{"formula": "Cu₂O₄ScY", "sg": "P3̄m1, #164", "xc": "r2SCAN+D3(BJ)", "low-frequency dielectric constant": 12.4}
{"formula": "Cd₂S₄Si", "sg": "I4̄2m, #121", "case": "+3% [100] uniaxial strain, lateral dimensions fixed", "xc": "DFT (PBEsol)", "low-frequency dielectric constant": 9.3}
{"formula": "Pb₄SSe₄Sr", "sg": "Immm, #71", "xc": "DFT (PBEsol)", "remark": "doubtful", "low-frequency dielectric constant": 80.3}
{"formula": "Ge₂S₆Si", "sg": "Fdd2, #43", "xc": "r2SCAN meta-GGA", "low-frequency dielectric constant": 6.0}
{"formula": "Tl3VSe3S", "sg": "R3m", "xc": "DFT (PBEsol)", "low-frequency dielectric constant": 23.7}
{"formula": "Hf₃O₈Sn", "sg": "P2, #3", "xc": "r2SCAN meta-GGA", "low-frequency dielectric constant": 18.6, "experiment": "Hf3O8Sn (alloy, Pbcn): static permittivity 13 (dielectric measurement)"}
{"formula": "AlGaHgS₃Se", "sg": "P1, #1", "case": "biaxially strained by -2% in the (010) plane", "xc": "r2SCAN meta-GGA", "low-frequency dielectric constant": 10.9}
{"formula": "Cd5BeS4Se2", "sg": "Pmm2", "xc": "r2SCAN meta-GGA", "low-frequency dielectric constant": 10.1}
{"formula": "GaAl3As4", "sg": "Pmm2", "xc": "r2SCAN meta-GGA", "low-frequency dielectric constant": 10.9}
{"formula": "RbScTe2", "sg": "R-3m", "case": "+1% uniaxial strain along [1-100], other dimensions held", "xc": "r2SCAN meta-GGA", "low-frequency dielectric constant": 14.0}
{"formula": "Nb₂S₆Sr", "sg": "C2/m, #12", "xc": "DFT (PBEsol)", "remark": "doubtful", "low-frequency dielectric constant": 25.7}
{"formula": "F₂K", "sg": "R3̄m, #166", "xc": "r2SCAN meta-GGA", "low-frequency dielectric constant": 7.0}